Simulation summary

formula & symmetry & system & theory & remark & result & lab value \\
\hline
K3LiFe2F9 & P4/mmm & - & PBE+U & - & cell parameter a 4.068 angstrom; cell length c 13.20 angstrom & - \\
orthorhombic ordered Hf₀.₅Zr₀.₅CrN₂ & Pmm2, orthorhombic & - & DFT (PBE) & doubtful: it includes the strain energy of another functional's geometry & enthalpy of formation -0.90 eV/atom & - \\
WC-type TaC & - & - & DFT (PBEsol) & - & volume per atom 11.3 Å³/atom & TaC (Fm-3m): volume 11.04 Å³/atom (diffraction) \\
trigonal ordered GaTe₀.₂₅Se₀.₅S₀.₂₅ & P3m1, trigonal & - & PBE+D3(BJ) & without LO-TO splitting & top zone-centre optical mode 310 cm⁻¹ & - \\
rhombohedral ordered In₀.₁₂₅Al₀.₈₇₅P & R3m, rhombohedral & - & PET-MAD-S 1.6 (machine-learned potential) & - & modulus of rigidity (Hill average) 44.31 GPa; Young's modulus E in the Hill approximation 111.7 GPa; stiffness matrix element C11 144.9 GPa; stiffness matrix element C12 48.41 GPa; stiffness matrix element C13 38.56 GPa; stiffness matrix element C33 158.5 GPa & - \\
monoclinic HfO2 & P21/c & +1% uniaxial strain along [010] & DFT (PBE) & - & computed direct gap E_g,dir 4.188 eV & unstrained HfO2 (monoclinic, P21/c): smallest direct gap 5.61 eV (powder, 300 K, diffuse reflectance) \\
trigonal ordered Al₀.₅Ga₀.₅N & P3m1, trigonal & - & r2SCAN meta-GGA & - & lowest zone-centre optic mode frequency (negative when imaginary) 191.3 cm⁻¹; orientationally averaged electronic relative permittivity ε_r,∞ 4.756; long-wavelength refractive index n_∞ averaged over polarisation directions 2.181; n_e − n_o 0.032 & Al0.5Ga0.5N (alloy, P63mc): electronic permittivity 4.4 (film, in the basal plane, infrared ellipsometry) \\
GeSi2C2Sn & Imm2 & at 6 GPa & PBEsol+D3 & - & computed bandgap energy 0.00 eV & - \\
PdAuAgSn & R-3m & - & r2SCAN meta-GGA & doubtful: it includes the strain energy of another functional's geometry & enthalpy of formation -0.14 eV/atom & - \\
cubic HfNiSi & F4̄3m, cubic & -0.75% biaxial strain in the (001) plane & DFT (PBE) & - & lowest zone-centre optic mode frequency (negative when imaginary) 238.1 cm⁻¹ & - \\
AuGaAlP3 & P3m1 & - & DFT (PBE) & - & enthalpy of formation -0.19 eV/atom & - \\
Ca2N & R-3m & - & r²SCAN+D3(BJ) & - & density of states within about 0.2 eV of the Fermi energy 0.271 states/eV per atom; average Fermi velocity 5.091 10⁵ m/s & - \\
SbAlN2 & Cm & - & DFT-LDA & doubtful: it includes the strain energy of another functional's geometry & enthalpy of formation -0.63 eV/atom & - \\
In3Ga3WO12 & R3 & - & DFT-LDA & - & CBM effective mass 0.27 m_e & - \\
tetragonal Pb₃Zr₂O₇ & I4/mmm, tetragonal & at 6 GPa & mBJ & - & CBM effective mass 0.49 m_e & - \\
1T-SnSe2 & P-3m1 & - & GW (G₀W₀@PBEsol) & - & computed direct gap E_g,dir 1.265 eV & smallest direct gap 1.62 eV (CdI2 type, single crystal, 300 K, forbidden direct transitions, optical absorption edge) \\
monoclinic ordered In₀.₅Ga₁.₅O₃ & Cm, monoclinic & +1.6% uniaxial strain along [001] & PET-OMat-S (machine-learned potential) & - & total energy per atom referenced to zero strain 1.954 meV per atom; uniaxial stress (tension positive) 3.163 GPa & - \\
GeSe & - & atomically thin sheet, +0.75% biaxial strain in its plane & PW91 & - & ionization potential (IP) 4.71 eV & - \\
TiTa & Cmmm & +1% biaxial strain in the (010) plane & DFT (PBE) & - & volume per atom 17.8 Å³/atom & - \\
trigonal ordered ZnS₀.₅Te₀.₅ & P3m1, trigonal & - & SCAN & - & volume per atom 23.7 Å³/atom & - \\
orthorhombic AlSb & Pmmn, orthorhombic & - & DFT (PBE) & - & volume per atom 23.8 Å³/atom & AlSb (F-43m): volume 28.86 Å³/atom (diffraction) \\
MoReS₂Se₂ & - & atomically thin sheet, +4.5% uniaxial strain in its plane, at right angles to a shortest lattice vector, other dimensions held & rSCAN & doubtful & WF 5.06 eV & - \\
cubic MoMn & Pm3̄m, cubic & - & DFT (PBEsol) & - & ρ 9.719 g/cm3; avg. NN distance r_NN 2.558 angstrom; cell parameter a 2.954 angstrom; minimum Mo–neighbor distance d_min 2.558 angstrom & - \\
trigonal ordered HgS₀.₅Se₀.₅ & P3m1, trigonal & on the lattice of Cd2SSe & DFT (PBE) & without LO-TO splitting & top zone-centre optical mode 239 cm⁻¹ & - \\
rhombohedral ZrTi₄V₂N₇ & R3m, rhombohedral & - & PET-OMat-S (machine-learned potential) & - & stiffness matrix element C44 174.4 GPa & - \\
cubic perovskite BaRuO₃ & Pm3̄m, cubic & at 4 GPa & DFT (PBEsol) & - & stiffness matrix element C44 94.74 GPa; largest local spin magnetic moment μ_spin 0.546 μ_B; Poisson's ratio (Voigt–Reuss–Hill average) 0.288; longitudinal wave velocity of the polycrystalline aggregate 6.482 km/s; transverse wave speed c_T in a polycrystalline solid 3.539 km/s; Debye temperature Θ_D from the average sound velocity 509.5 K & - \\
KMnP2S7 & C2 & - & DFT (PBE) & - & density of states within about 0.4 eV of the Fermi energy 0.174 states/eV per atom; largest local spin magnetic moment μ_spin 3.462 μ_B & - \\
SiGe & Pm & - & WC & - & computed bandgap energy 0.22 eV & Si0.5Ge0.5 (alloy, amorphous): optical gap 1.45 eV (film, hydrogenated a-Si,Ge:H, about 50 at.% Ge, glow discharge, Tauc plot) \\
monoclinic NbAsP & Cm, monoclinic & - & DFT (PBEsol) & - & cell parameter a 9.099 angstrom; b 3.307 angstrom; cell length c 13.39 angstrom; ρ 6.605 g/cm3; avg. NN distance r_NN 2.513 angstrom; conventional unit cell angle β 97.03 ° & - \\
LaYAl2O6 & P4/mmm & - & r2SCAN meta-GGA & doubtful: it includes the strain energy of another functional's geometry & enthalpy of formation -3.57 eV/atom & - \\
cubic perovskite BaNbO₃ & - & +1.5% uniaxial strain along [110] & DFT (PBEsol) & - & density of states within about 0.2 eV of the Fermi energy 0.255 states/eV per atom & - \\
tetragonal InGa₂N₃ & I4̄m2, tetragonal & - & HSE06@PBE & - & computed direct gap E_g,dir 1.792 eV & - \\